DFT results

Within LDA, monoclinic TaTi3S2Te5Se [Pm] (remark: doubtful: it includes the strain energy of another functional's geometry) is found to have an E_form of -0.84 eV/atom.
Be4Si4SbNAs6 [P1] was studied in PET-OMat-S (machine-learned potential), where its E_form equals -0.15 eV/atom.
Experiment gives ZrTiO4 (alloy, Pbcn) a formation enthalpy of -2024 kJ/mol (298.15 K, oxide-melt solution calorimetry). ZrTiO4 [Pmn21] was studied in HSE, where its E_form equals -3.32 eV/atom.
Within PET-OMat-S (machine-learned potential), hexagonal Ni2Ti [P6_3/mmc] is found to have an E_form of -0.37 eV/atom.
Within r2SCAN+D3(BJ), monoclinic ReWTaS6 [Cm] is found to have an E_form of -1.05 eV/atom.
Within SevenNet-0 (machine-learned potential), VCr3Rh20 [Fmm2] is found to have an E_form of -0.11 eV/atom.
SrPdGa2 [R-3m] was studied in SevenNet-0 (machine-learned potential), where its E_form equals -0.63 eV/atom.
Within r²SCAN, trigonal Cu2Ni7 [P-31m] (remark: doubtful) is found to have an E_form of 0.04 eV/atom.
HfTiNbTe6 [Cm] was studied in LDA (remark: doubtful: it includes the strain energy of another functional's geometry), where its E_form equals -0.61 eV/atom.
tetragonal Cu5ScY4 [P4/mmm] was studied in PET-MAD-S 1.6 (machine-learned potential), where its E_form equals -0.23 eV/atom.
Experimentally, PtBr3 (R-3) has a formation enthalpy of -28.9 kcal/mol (298 K). Within rSCAN, monoclinic PtBr3 [C2/c] (remark: doubtful: it includes the strain energy of another functional's geometry) is found to have an E_form of -0.47 eV/atom.
monoclinic Cd3ZnPt4La3 [Cm] was studied in PET-OMAD-S (machine-learned potential), where its E_form equals -0.78 eV/atom.
Within r²SCAN, orthorhombic IrSr [Pnma] is found to have an E_form of -0.34 eV/atom.
orthorhombic SiTe [Cmc2_1] was studied in r2SCAN+D3(BJ), where its E_form equals -0.02 eV/atom.
In2SbAsS6Se2 [P1] was studied in vdW-DF-cx (remark: doubtful: it includes the strain energy of another functional's geometry), where its E_form equals -0.23 eV/atom.
TiMnSb [Pnma] was studied in GGA-PBEsol, where its E_form equals -0.30 eV/atom.